DFT results

With HSE06@PBE, we obtain for Ruddlesden-Popper Sr₂ZrO₄ a computed band gap E_g of 5.1 eV.
Calculations on TaNbO₅ (#12) (-2% uniaxial strain along [010]) with DFT-PBE yield an a-axis lattice constant of 13.52 Å, a b of 7.615 Å, a lattice parameter c of 3.892 Å, a density of 6.026 g cm⁻³, a mean NN distance of 1.915 Å and a minimum distance from Nb to its nearest neighbors of 1.901 Å.
Calculations on Zn₂As₂O₇ (#12) with HSE03 yield a computed band gap E_g of 3.4 eV.
With WC, we obtain for Y₄MgZnSe₈ (#216) (at 2 GPa) a computed minimum direct band gap of 0.582 eV.
Calculations on rock-salt InAs with DFT-PBEsol yield a near-Fermi-level density of states (DOS, window half-width ≈ 0.2 eV) of 0.565 states/eV per atom, an average band velocity magnitude at E_F of 8.501 10⁵ m/s, a Hill-averaged shear modulus G_H of 28.42 GPa, an E_Hill of 75.39 GPa, an elastic tensor component C11 of 151.8 GPa and an elastic tensor component C12 of 32.50 GPa. In experiments on InAs (F-43m), the shear modulus is 28 GPa and the Young's modulus is 74 GPa.
Calculations on SiSn (#8) (+4.5% shear strain between [100] and [010]) with DFT-PBEsol yield a mean NN distance of 2.499 Å, a minimum distance from Sn to its nearest neighbors of 2.533 Å and a largest Sn–ligand distance in the first coordination shell of 2.811 Å.
Calculations on Re3B (Cmcm) (-2.25% biaxial strain in the (001) plane, other dimensions held) with DFT-PBE yield a computed band gap E_g of 0.0 eV. Measurements on unstrained Re3B (Cmcm) find a band gap of 0 eV (a metal, no gap).
With WC, we obtain for a sheet of CoNiO4 (+2% uniaxial strain along a shortest lattice vector, other dimensions held) a work function φ of 7.8 eV.
Calculations on Ru₄Co₃Ni (#123) (on the lattice of Fe4Co3Ni) with DFT-PBEsol yield a magnetic moment of 0.6 μB per atom.
With revPBE+D3(BJ), we obtain for InGaSTe (#31) (+3% uniaxial strain along [100]) a reciprocal of the direction-averaged inverse hole effective mass of 0.408 mₑ.
With DFT-PBEsol, we obtain for Ga₄As₃P (#215) (remark: without LO-TO splitting) a highest Γ-point phonon frequency of 344 1/cm.
With SevenNet-l3i5 (machine-learned potential), we obtain for VHf₂TaO₈ (#10) a lowest optical phonon frequency at Γ (imaginary shown as negative) of -93.61 1/cm.
With DFT-PBEsol, we obtain for H₄NF (#186) a computed minimum direct band gap of 6.475 eV.
Calculations on MgCdO₂ (#123) with DFT-PBE yield a V/N of 12 A^3/atom.
Calculations on a freestanding sheet of HfZrBi₂Br₂ with RPBE yield a work function φ of 4.1 eV.
With r2SCAN+D4, we obtain for SrAl₄ (#139) (-1.5% biaxial strain in the (110) plane) a computed band gap E_g of 0.0 eV.
With DFT-r2SCAN, we obtain for In₃AlN₄ (#6) a computed minimum direct band gap of 0.729 eV.
With DFT-PBE, we obtain for LaAgOSe (#156) (on the lattice of LaAgOTe) a lowest optical phonon frequency at Γ (imaginary shown as negative) of 45.14 1/cm.
With DFT-PBEsol, we obtain for Sr₂TiFeO₆ (#225) (on the lattice of Sr2RuFeO6) a near-Fermi-level density of states (DOS, window half-width ≈ 0.2 eV) of 0.340 states/eV per atom, a DOS spin polarization near E_F of -95.68 % and a max. atomic spin moment m_s of 1.558 μ_B.
Calculations on CaCl2-type CaBr₂ (+2.4% biaxial strain in the (100) plane, other dimensions held) with DFT-PBEsol yield a reciprocal of the direction-averaged inverse hole effective mass of 1.341 mₑ, a strain energy per atom of 5.129 meV atom⁻¹ and an average in-plane stress (σ_xx + σ_yy)/2 (tensile > 0) of 1.133 GPa.
With DFT (LDA), we obtain for InAlO₃ (#160) an electron effective mass of 0.28 mₑ.
With DFT-PBE, we obtain for Tb₂MnGe₂ (#12) a V/N of 21 A^3/atom.
Calculations on ceria (CeO2) (Fm-3m) (+2% biaxial strain in the (111) plane) with DFT-PBEsol (remark: doubtful) yield an electron effective mass of 3.40 mₑ.
With AM05, we obtain for TaNbN₂ (#25) a V/N of 11 A^3/atom.